Within PBE0, CdSiP2 [I-42d] is found to have a modulus of elasticity in shear (isotropic) of 43.9 GPa, a Young's modulus (isotropic average) of 112 GPa, an orientation-averaged Poisson's ratio of 0.278, an elastic tensor component C11 of 130 GPa, an elastic tensor component C12 of 59.6 GPa and an elastic tensor component C13 of 67.1 GPa.
fcc Ca [Fm-3m] was studied in r2SCAN+rVV10, where its modulus of elasticity in shear (isotropic) equals 9.08 GPa, its Young's modulus (isotropic average) equals 23.3 GPa, its orientation-averaged Poisson's ratio equals 0.284, its elastic tensor component C11 equals 22.8 GPa, its elastic tensor component C12 equals 15.6 GPa and its elastic tensor component C13 equals 15.6 GPa. Experimentally, Ca (Fm-3m) has a shear modulus of 8 GPa, a Young's modulus of 19.6 GPa (fcc, 300 K, annealed), a Poisson's ratio of 0.3 (polycrystal, 298 K), a C11 of 22.8 GPa (single crystal) and a C12 of 18.2 GPa.
C [Fd-3m] was studied in SCAN, where its modulus of elasticity in shear (isotropic) equals 558 GPa, its Young's modulus (isotropic average) equals 1197 GPa, its orientation-averaged Poisson's ratio equals 0.0724, its elastic tensor component C11 equals 1137 GPa, its elastic tensor component C12 equals 131 GPa and its elastic tensor component C13 equals 131 GPa. In experiments on C (Fd-3m), the shear modulus is 533 GPa (diamond, polycrystal, 298 K), the Young's modulus is 1000 GPa (diamond, 298 K), the Poisson's ratio is 0.069 (diamond, polycrystal, CVD), the C11 is 1078 GPa (diamond) and the C12 is 125 GPa (cubic, single crystal).
cubic BaZrO3 was studied in rVV10, where its modulus of elasticity in shear (isotropic) equals 93.3 GPa, its Young's modulus (isotropic average) equals 232 GPa, its orientation-averaged Poisson's ratio equals 0.246, its elastic tensor component C11 equals 297 GPa, its elastic tensor component C12 equals 80.4 GPa and its elastic tensor component C13 equals 80.4 GPa. In experiments on it, the shear modulus is 97.2 GPa (polycrystal, 96% dense, 298 K), the Young's modulus is 243 GPa and the Poisson's ratio is 0.237 (polycrystal, 96% dense, 298 K).
Within OFR2, L12 ZrRh3 is found to have a modulus of elasticity in shear (isotropic) of 124 GPa, a Young's modulus (isotropic average) of 316 GPa, an orientation-averaged Poisson's ratio of 0.276, an elastic tensor component C11 of 352 GPa, an elastic tensor component C12 of 176 GPa and an elastic tensor component C13 of 176 GPa.
Within optB86b-vdW, skutterudite CeOs4P12 is found to have a modulus of elasticity in shear (isotropic) of 121 GPa, a Young's modulus (isotropic average) of 297 GPa, an orientation-averaged Poisson's ratio of 0.224, an elastic tensor component C11 of 348 GPa, an elastic tensor component C12 of 94.5 GPa and an elastic tensor component C13 of 94.5 GPa.
antifluorite Mg2Sn was studied in r²SCAN, where its modulus of elasticity in shear (isotropic) equals 36.5 GPa, its Young's modulus (isotropic average) equals 86.6 GPa, its orientation-averaged Poisson's ratio equals 0.187, its elastic tensor component C11 equals 88.5 GPa, its elastic tensor component C12 equals 24.9 GPa and its elastic tensor component C13 equals 24.9 GPa. Measurements on Mg2Sn (Fm-3m) find a shear modulus of 34.2 GPa (Voigt average from measured stiffnesses), a C11 of 82.4 GPa (300 K) and a C12 of 20.8 GPa (300 K).
Within vdW-DF2, 3C-SiC [F-43m] is found to have a modulus of elasticity in shear (isotropic) of 189 GPa, a Young's modulus (isotropic average) of 427 GPa, an orientation-averaged Poisson's ratio of 0.129, an elastic tensor component C11 of 375 GPa, an elastic tensor component C12 of 100 GPa and an elastic tensor component C13 of 100 GPa. When it is measured, the shear modulus is 192 GPa (zinc blende (3C, beta), quoted earlier experiment), the Young's modulus is 450 GPa (polycrystal, CVD, average of commercial grades), the Poisson's ratio is 0.19 (β), the C11 is 399 GPa (3C, Brillouin spectroscopy) and the C12 is 142 GPa (β, single crystal, 298 K).
Within revPBE+D3, cubic BAs is found to have a modulus of elasticity in shear (isotropic) of 134 GPa, a Young's modulus (isotropic average) of 307 GPa, an orientation-averaged Poisson's ratio of 0.141, an elastic tensor component C11 of 282 GPa, an elastic tensor component C12 of 72.3 GPa and an elastic tensor component C13 of 72.3 GPa. In the lab, BAs (F-43m) shows a shear modulus of 128 GPa (zinc blende, single crystal, from measured elastic constants), a Young's modulus of 388 GPa (cubic, single crystal), a Poisson's ratio of 0.22 (cubic), a C11 of 291 GPa (single crystal, 295 K, picosecond interferometry) and a C12 of 79.5 GPa (zinc blende, single crystal, from C11 and literature bulk modulus).
Within r2SCAN0, KI [Fm-3m] is found to have a modulus of elasticity in shear (isotropic) of 6.62 GPa, a Young's modulus (isotropic average) of 16.8 GPa, an orientation-averaged Poisson's ratio of 0.271, an elastic tensor component C11 of 29.9 GPa, an elastic tensor component C12 of 3.4 GPa and an elastic tensor component C13 of 3.4 GPa. When it is measured, the shear modulus is 6.01 GPa (rock salt, single crystal, 298 K, Hill average of single-crystal constants, ultrasonic pulse), the Young's modulus is 14 GPa, the Poisson's ratio is 0.29 (polycrystal, 298 K), the C11 is 26.7 GPa (adiabatic) and the C12 is 4.3 GPa (cubic, single crystal, 298 K).
B2 YMg [Pm-3m] was studied in revTPSS, where its modulus of elasticity in shear (isotropic) equals 23.6 GPa, its Young's modulus (isotropic average) equals 60.0 GPa, its orientation-averaged Poisson's ratio equals 0.268, its elastic tensor component C11 equals 56.2 GPa, its elastic tensor component C12 equals 36.6 GPa and its elastic tensor component C13 equals 36.6 GPa. Experiment gives it a shear modulus of 26.8 GPa (Voigt average from measured stiffnesses), a C11 of 53.3 GPa and a C12 of 36.4 GPa.
Within r²SCAN, alpha-BeH2 [Ibam] is found to have a modulus of elasticity in shear (isotropic) of 25.7 GPa, a Young's modulus (isotropic average) of 58.1 GPa, an orientation-averaged Poisson's ratio of 0.130, an elastic tensor component C11 of 48.1 GPa, an elastic tensor component C12 of 2.1 GPa and an elastic tensor component C13 of 2.5 GPa.